First-principles data

Calculations on monoclinic ordered Sc₂Se₁.₅S₀.₅Te (C2) ((010) plane strained biaxially by +2%) with DFT-r2SCAN (remark: without LO-TO splitting) yield a top optical phonon of 286 cm⁻¹.

With DFT-HSE06, we obtain for tetragonal Ti₂ZnPb (P4/mmm) (remark: without LO-TO splitting) a top optical phonon of 282 cm⁻¹.

Calculations on monoclinic ordered Cd₀.₆Zn₀.₄Se₀.₈Te₀.₂ (Cm) (at a pressure of 4 GPa) with DFT-HSE06 (remark: without LO-TO splitting) yield a top optical phonon of 236 cm⁻¹.

With DFT-HSE06, we obtain for orthorhombic ordered Mo₀.₅W₀.₅Ge₂ (Cmmm) (remark: without LO-TO splitting) a top optical phonon of 280 cm⁻¹.

With rVV10, we obtain for triclinic AlSeCl₇ (P1) (at a pressure of 4 GPa) (remark: without LO-TO splitting) a top optical phonon of 535 cm⁻¹.

Calculations on rhombohedral AgRhS₂ (R-3m) with HISS (remark: without LO-TO splitting) yield a top optical phonon of 424 cm⁻¹.

With DFT (LDA), we obtain for hexagonal ScPdGa (P-6m2) (remark: without LO-TO splitting) a top optical phonon of 242 cm⁻¹.

With DFT-PBEsol, we obtain for monoclinic ZnH₄O₂Br₂ (C2/m) (remark: without LO-TO splitting) a top optical phonon of 3399 cm⁻¹.

Calculations on rhombohedral Ga₃AlBP₅ (R3m) (uniaxial strain ∥ [11-20]: -0.75%) with DFT-PBEsol (remark: without LO-TO splitting) yield a top optical phonon of 703 cm⁻¹.

Calculations on Cs2SnI3Br (I4mm) with DFT-r2SCAN (remark: without LO-TO splitting) yield a top optical phonon of 118 cm⁻¹.

With non-SCC DFTB (tight binding), we obtain for cubic boron nitride (F-43m) (+1.5% shear deformation between [110] and [001]) (remark: without LO-TO splitting) a top optical phonon of 907 cm⁻¹. In experiments on unstrained BN (zinc blende (cubic), F-43m), the highest zone-centre phonon is 1056 cm⁻¹ (Raman scattering).

With r2SCAN+D3(BJ), we obtain for orthorhombic Sn₃ZnO₄ (Amm2) ((001) plane strained biaxially by -2%) (remark: without LO-TO splitting) a top optical phonon of 565 cm⁻¹.

With DFT-PBEsol, we obtain for monoclinic Ag₃AsS₂Te₂ (C2) (using the Ag₃SbS₂Te₂ cell parameters) (remark: without LO-TO splitting) a top optical phonon of 298 cm⁻¹.

Calculations on rhombohedral La₂CoSn (R3m) with DFT-PBEsol (remark: without LO-TO splitting) yield a top optical phonon of 191 cm⁻¹.

With DFT-r2SCAN, we obtain for triclinic CaAlGa₃O₇ (P1) (uniaxial strain ∥ [010]: +1%) (remark: without LO-TO splitting) a top optical phonon of 878 cm⁻¹.

Calculations on cubic MgTiPtIr (F-43m) with DFT-HSE06 (remark: without LO-TO splitting) yield a top optical phonon of 332 cm⁻¹.

With PET-OMAD-S (machine-learned potential), we obtain for tetragonal SrMgAg₅ (I-4m2) (uniaxial strain ∥ [001]: -0.75%) (remark: without LO-TO splitting) a top optical phonon of 283 cm⁻¹.

Calculations on cubic PbFeO₃ (Pm-3m) with DFT-PBEsol (remark: without LO-TO splitting) yield a top optical phonon of 475 cm⁻¹.

With DFT-r2SCAN, we obtain for tetragonal YFe₂Ga₂C (P4/mmm) (remark: without LO-TO splitting) a top optical phonon of 530 cm⁻¹.

Calculations on Hf2TaIrO8 (Cmm2) with DFT-r2SCAN (remark: without LO-TO splitting) yield a top optical phonon of 814 cm⁻¹.

With DFT-HSE06, we obtain for Cd3Zn3S2Se4 (P3m1) (-1.6% uniaxial strain along [1-100]) (remark: without LO-TO splitting) a top optical phonon of 320 cm⁻¹.

Calculations on tetragonal Ti₃Pd₅ (P4/mmm) with DFT-r2SCAN (remark: without LO-TO splitting) yield a top optical phonon of 262 cm⁻¹.

With DFT-r2SCAN, we obtain for rhombohedral aluminium sulfide (R-3c) (at a pressure of 4 GPa) (remark: without LO-TO splitting) a top optical phonon of 439 cm⁻¹.

With DFT-r2SCAN, we obtain for monoclinic Sr₃Ca₃GeO₈ (C2/m) (remark: without LO-TO splitting) a top optical phonon of 544 cm⁻¹.